{"compound": "W2V2S5Te3", "space_group": "Cm, No. 8", "system": "biaxially strained by +2.4% in the (100) plane, cell otherwise fixed", "method": "PBE+D3(BJ)", "average DOS within approximately ±0.4 eV of the Fermi level [states/eV per atom]": 0.446, "elastic strain energy [meV atom⁻¹]": 13.43, "average in-plane normal stress (+ tensile, − compressive) [GPa]": 4.568}
{"compound": "Fe2Co3Ni3 intermetallic", "space_group": "Pmc2_1, No. 26", "system": "applied [001]–[010] shear of +5.4%", "method": "DFT (PBEsol)", "average DOS within approximately ±0.4 eV of the Fermi level [states/eV per atom]": 0.926, "spin polarization near the Fermi level [%]": -43.01, "max. atomic spin moment ms [μB]": 2.650, "elastic strain energy [meV atom⁻¹]": 5.811, "shearing stress [GPa]": 3.159}
{"compound": "VCo2NiSi2 (vanadium cobalt nickel silicide)", "space_group": "Pmc2_1, No. 26", "system": "under biaxial strain of +2.4% in the (001) plane", "method": "DFT (r2SCAN)", "average DOS within approximately ±0.4 eV of the Fermi level [states/eV per atom]": 0.674, "spin polarization near the Fermi level [%]": 11.01, "max. atomic spin moment ms [μB]": 1.315}
{"compound": "Ni4B3 (nickel boride)", "space_group": "Pnma, No. 62", "method": "DFT (PBEsol)", "average DOS within approximately ±0.4 eV of the Fermi level [states/eV per atom]": 0.342}
{"compound": "δ-molybdenum mononitride", "space_group": "P6_3mc, No. 186", "system": "under biaxial strain of +0.75% in the (0001) plane", "method": "DFT (r2SCAN)", "average DOS within approximately ±0.4 eV of the Fermi level [states/eV per atom]": 0.357, "elastic strain energy [meV atom⁻¹]": 1.984, "average in-plane normal stress (+ tensile, − compressive) [GPa]": 4.418}
{"compound": "YMn2O4 (yttrium manganese oxide)", "space_group": "R-3m, No. 166", "method": "r2SCAN+rVV10", "average DOS within approximately ±0.4 eV of the Fermi level [states/eV per atom]": 0.293, "spin polarization near the Fermi level [%]": 100, "max. atomic spin moment ms [μB]": 4.463}
{"compound": "HfVN2 (hafnium vanadium nitride)", "space_group": "Pmmm, No. 47", "system": "under biaxial strain of -0.75% in the (001) plane", "method": "DFT (PBE)", "average DOS within approximately ±0.4 eV of the Fermi level [states/eV per atom]": 0.350, "max. atomic spin moment ms [μB]": 1.747, "elastic strain energy [meV atom⁻¹]": 2.373, "average in-plane normal stress (+ tensile, − compressive) [GPa]": -4.763}
{"compound": "TiNbCo4 intermetallic", "space_group": "Pmma, No. 51", "system": "under biaxial strain of +0.8% in the (010) plane", "method": "DFT (PBE)", "average DOS within approximately ±0.4 eV of the Fermi level [states/eV per atom]": 1.471, "spin polarization near the Fermi level [%]": -8.31, "max. atomic spin moment ms [μB]": 0.314}
{"compound": "WTi3O8 (tungsten titanium oxide)", "space_group": "C222, No. 21", "system": "under biaxial strain of -1.5% in the (010) plane", "method": "DFT (PBEsol)", "remark": "doubtful: the average over energy may be far from the value at the Fermi level itself, and can even change the other way", "average DOS within approximately ±0.4 eV of the Fermi level [states/eV per atom]": 0.508, "spin polarization near the Fermi level [%]": 42.87}
{"compound": "Si8C5Ge3", "space_group": "Cm, No. 8", "system": "under uniaxial strain of +2.4% in the [001] direction", "method": "DFT (PBEsol)", "average DOS within approximately ±0.4 eV of the Fermi level [states/eV per atom]": 0.157, "elastic strain energy [meV atom⁻¹]": 5.354, "longitudinal stress in uniaxial tension (+) or compression (−) [GPa]": 5.204}
{"compound": "NbMo3S8 (niobium molybdenum sulfide)", "space_group": "Pmm2, No. 25", "method": "PBE+D3(BJ)", "remark": "doubtful", "average DOS within approximately ±0.4 eV of the Fermi level [states/eV per atom]": 0.241}
{"compound": "HfCoNiSi2 (hafnium cobalt nickel silicide)", "space_group": "C2, No. 5", "method": "DFT (PBE)", "average DOS within approximately ±0.4 eV of the Fermi level [states/eV per atom]": 0.614, "spin polarization near the Fermi level [%]": 0.59, "max. atomic spin moment ms [μB]": 0.278, "relative energy E_rel (reference: I-4m2 ordering) [meV atom⁻¹]": -9.760}
{"compound": "HfZr2NbO8 (hafnium zirconium niobium oxide)", "space_group": "Pmm2, No. 25", "system": "under biaxial strain of +2% in the (001) plane", "method": "rev-vdW-DF2", "remark": "doubtful", "average DOS within approximately ±0.4 eV of the Fermi level [states/eV per atom]": 0.248}
{"compound": "HfTa3O8 (hafnium tantalum oxide)", "space_group": "Pmmm, No. 47", "method": "PBE+rVV10L", "average DOS within approximately ±0.4 eV of the Fermi level [states/eV per atom]": 0.387}
{"compound": "Fe3Co3Pd2Ni4 intermetallic", "space_group": "Cm, No. 8", "system": "under uniaxial strain of +3.6% in the [100] direction", "method": "PW91", "average DOS within approximately ±0.4 eV of the Fermi level [states/eV per atom]": 1.070, "spin polarization near the Fermi level [%]": -67.17, "max. atomic spin moment ms [μB]": 2.727}
{"compound": "TaWSe4", "space_group": "P-3m1", "method": "rev-vdW-DF2", "average DOS within approximately ±0.4 eV of the Fermi level [states/eV per atom]": 0.369}
{"compound": "Mn3AlC", "space_group": "Pm-3m", "system": "spins ferromagnetic", "method": "WC", "average DOS within approximately ±0.4 eV of the Fermi level [states/eV per atom]": 0.833, "spin polarization near the Fermi level [%]": -25.81, "max. atomic spin moment ms [μB]": 1.236, "observed": "Mn3AlC (perovskite type, Pm-3m): ordered moment 1.25 μB (for Mn)"}
{"compound": "Mo3ReS8 (molybdenum rhenium sulfide)", "space_group": "P-6m2, No. 187", "system": "P = 6 GPa", "method": "r2SCAN+D3(BJ)-ATM", "average DOS within approximately ±0.4 eV of the Fermi level [states/eV per atom]": 0.237}
{"compound": "HfMoN2 (hafnium molybdenum nitride)", "space_group": "P-3m1, No. 164", "system": "P-3m1-ordered, unlike-pair fraction 25%", "method": "DFT (PBEsol)", "average DOS within approximately ±0.4 eV of the Fermi level [states/eV per atom]": 0.361, "relative energy E_rel (reference: P3m1 ordering) [meV atom⁻¹]": -12.96}
{"compound": "HfTi3Si8 (hafnium titanium silicide)", "space_group": "Imm2, No. 44", "system": "applied [001]–[010] shear of +4.5%", "method": "DFT (PBE)", "average DOS within approximately ±0.4 eV of the Fermi level [states/eV per atom]": 0.297, "elastic strain energy [meV atom⁻¹]": 11.09, "shearing stress [GPa]": 5.221}
{"compound": "NbMoCN", "space_group": "Pmm2, No. 25", "method": "DFT (PBE)", "average DOS within approximately ±0.4 eV of the Fermi level [states/eV per atom]": 0.366, "total energy with respect to the P3m1 configuration with 25% unlike-atom pairs [meV atom⁻¹]": 9.180}
{"compound": "LaYCo4Au4As4", "space_group": "Pm, No. 6", "system": "under uniaxial strain of +1% in the [100] direction", "method": "DFT (PBEsol)", "average DOS within approximately ±0.4 eV of the Fermi level [states/eV per atom]": 0.757, "spin polarization near the Fermi level [%]": -17.20, "max. atomic spin moment ms [μB]": 0.533, "elastic strain energy [meV atom⁻¹]": 0.471, "longitudinal stress in uniaxial tension (+) or compression (−) [GPa]": 0.970}
{"compound": "VMoO5 (vanadyl molybdate)", "space_group": "P4/n, No. 85", "system": "under biaxial strain of +1.2% in the (001) plane", "method": "rev-vdW-DF2", "average DOS within approximately ±0.4 eV of the Fermi level [states/eV per atom]": 0.241, "spin polarization near the Fermi level [%]": 24.86, "max. atomic spin moment ms [μB]": 0.589, "elastic strain energy [meV atom⁻¹]": 0.680, "average in-plane normal stress (+ tensile, − compressive) [GPa]": 1.026, "observed": "unstrained VMoO5 (P4/n): ordered moment 0.41 μB (for V, 2 K, neutron powder diffraction)"}
{"compound": "FeSn2 (iron distannide)", "space_group": "Fmmm, No. 69", "system": "under uniaxial strain of +2% in the [001] direction", "method": "PW91", "average DOS within approximately ±0.4 eV of the Fermi level [states/eV per atom]": 0.567, "max. atomic spin moment ms [μB]": 2.087, "observed": "unstrained FeSn2 (C16 (CuAl2 type), I4/mcm): ordered moment 1.64 μB (for Fe, 5 K)"}